{"formula": "YTl3", "sg": "P63/mmc, #194", "expt.": "YTl3 (Pm-3m): volume = 25.71 Å³/atom (diffraction)", "xc": "DFT (r2SCAN)", "volume [Å³ per atom]": 27}
{"formula": "LiTl2GaF6", "sg": "Fm-3m, #225", "xc": "hybrid DFT (HSE06)", "volume [Å³ per atom]": 14}
{"formula": "RbCoFe3O7", "sg": "P3", "xc": "r2SCAN+U", "volume [Å³ per atom]": 13}
{"formula": "SiH2IF", "sg": "Cmc21", "xc": "r2SCAN+D4", "volume [Å³ per atom]": 22}